formula	space group	system	method	V/N [Å³/atom]	experiment
BiInCu	No. 186	-	HISS	23.8	-
Mg2CaSb2	No. 164	at 2 gigapascals	DFT (LDA)	25.7	Mg2CaSb2 (P-3m1) at ambient pressure: volume 28.51 Å³/atom (diffraction)
ordered Ga0.4Al0.6P	No. 119	at 3 gigapascals	DFT (PBEsol)	19.7	-
Al2Ru4WTi	No. 123	-	DFT (r2SCAN)	14.0	-
Tl2MgSiTe4	No. 121	-3% uniaxial strain parallel to [100]	PET-OMat-S (machine-learned potential)	32.6	-
LaCoGa5	P4/mmm	-	HSE03	18.5	-
PbMgS2	No. 186	-	rVV10	26.3	-
Zn4HfSc	No. 123	-	DFT (PBEsol)	16.2	-
Tl2Ba2O5	No. 46	-1.2% isotropic strain within the (001) plane	PET-MAD-S 1.6 (machine-learned potential)	18.1	unstrained Tl2Ba2O5 (Pnma): volume 18.17 Å³/atom (diffraction)
AlGa2P3	No. 156	+1% isotropic strain within the (0001) plane	DFT (r2SCAN)	20.6	-
Al4PAsSb2	No. 160	-	optB86b-vdW	25.7	-
AlGaB3N5	No. 160	at 5 gigapascals	DFT (PBEsol)	7.7	-
Cd2Li2Cs2TeSe3	No. 5	-	DFT (PBEsol)	28.8	-
half-Heusler TiIrAs	F-43m	at 4 GPa	DFT (PBEsol)	16.6	-
marcasite-type ruthenium dinitride	-	at 9 gigapascals	PET-OMAD-S (machine-learned potential)	8.5	-
MgPb2SSe2	Cmc21	-	PET-MAD-S 1.6 (machine-learned potential)	27.6	-
NiPtGeSi	No. 25	at 5 gigapascals	HSEsol	13.1	-
ordered Mg0.8Zn0.2O	No. 71	at 8 gigapascals	DFT (PBEsol)	9.0	-
NiLa2N2	No. 139	-	TM	16.8	-
Au6PdHg	No. 139	-	BLYP	19.4	-
1T-tin(IV) selenide	-	-	r2SCAN+D3(BJ)	26.3	volume 25.64 Å³/atom (diffraction)
GaBiO3	No. 8	+2% isotropic strain within the (001) plane	hybrid DFT (HSE06)	13.5	-
PtCoSi4	No. 123	-	DFT (PBEsol)	14.1	-
ordered Cs0.5Li0.5I	No. 129	+1.5% uniaxial strain parallel to [001]	GAM	45.7	-